Calculations on CdSnO2 in P4mm, no. 99 with SevenNet-0+D3(BJ) (machine-learned potential) yield a formation energy of -1.1 eV/atom. With r2SCAN meta-GGA, we obtain for YLuAl2O6 in P-3m1, no. 164 a mean electron effective mass of 0.40 m_e. With DFT-LDA, we obtain for SnHfSiO6 in P2, no. 3 (+3% uniaxial deformation along [010], cell otherwise fixed) (remark: doubtful) a hole mass (harmonic mean over directions) of 3.140 m_e. Calculations on Ge3Sn3N8 in P-6 with PET-OMAD-S (machine-learned potential) yield a shear modulus (Hill average) of 50.82 GPa, a Young's modulus (Hill average) of 126.1 GPa, an elastic constant C11 of 130.7 GPa, an elastic constant C12 of 56.24 GPa, an elastic constant C13 of 26.95 GPa and an elastic constant C33 of 265.9 GPa. Calculations on Ti2WGe6 in C222 with r2SCAN+rVV10 (remark: doubtful: it includes the strain energy of another functional's geometry) yield a formation energy of -0.3 eV/atom. Calculations on CsCl-type PdMg with GGA-PBE yield a volume of 16 Å³/atom. Experimentally, PdMg (Pm-3m) has a volume of 15.19 Å³/atom (diffraction). Calculations on MnFeBr6 in R3, no. 146 with r2SCAN meta-GGA yield a net magnetic moment of 0.1 μB/atom. Calculations on RbMnSb in P4/nmm, no. 129 (same cell size and shape as CsMnSb) with GGA-PBE yield a largest spin moment on one atom of 4.147 μB. As measured, unstrained RbMnSb (P4/nmm) has an ordered moment of 4.22 μB (for Mn, at 9.9 K, by neutron diffraction). Calculations on a 2D form of nickel monoxide (NiO) (ε_biax = -1.5% in plane) with GGA-PBEsol yield a mean distance to the nearest neighbour of 1.858 Å, a height between the outermost atoms of 0.000 Å, a shortest distance from O to its first shell of neighbours of 1.858 Å and a longest distance from O to its first shell of neighbours of 1.858 Å. With GGA-PBEsol, we obtain for zinc-blende aluminum nitride ((111) biaxial strain, ε = +1%) a theoretical band gap of 3.1 eV. As measured, unstrained AlN (zincblende, F-43m) has a band gap of 5.34 eV. Calculations on SnGe3O8 in P2 (+2% uniaxial strain along [001], other dimensions held) with rigid-ion Morse (force field) yield an energy relative to the unstrained cell of 5.675 meV/atom and a uniaxial stress, positive in tension of 8.936 GPa. With GGA-PBEsol, we obtain for a 2D form of W2MoS4Se2 a theoretical smallest direct gap of 1.773 eV.